| Formula | Symmetry | Case | Method | Remark | Volume [Å^3/atom] | measured |
|---|---|---|---|---|---|---|
| TiHfSr2O6 | P4/mmm | - | GGA-PBEsol | - | 12.8 | - |
| ordered Sn0.125Si0.875 | P3m1 | - | PET-OMat-S (machine-learned potential) | - | 22.1 | - |
| AuCoMg | Amm2 | under 2.5 GPa pressure | EAM (force field) | doubtful: it relaxed to a cell whose proportions differ from the given one's by over 8% | 15.9 | - |
| HfZr3S8 | I-42m | - | r²SCAN | - | 20.9 | - |
| potassium hydride | Fm-3m | - | PET-MAD-S 1.6 (machine-learned potential) | - | 22.4 | volume = 23.15 Å³/atom (diffraction) |
| Cd6S3Se2Te | P4/mmm | under 6 GPa pressure | PBE+D3(BJ) | - | 21.0 | - |
| LaAl2N3 | P-3m1 | - | PET-OMAD-S (machine-learned potential) | - | 11.0 | - |
| Cd2ZnS3 | P3m1 | - | Stillinger-Weber (force field) | - | 23.0 | - |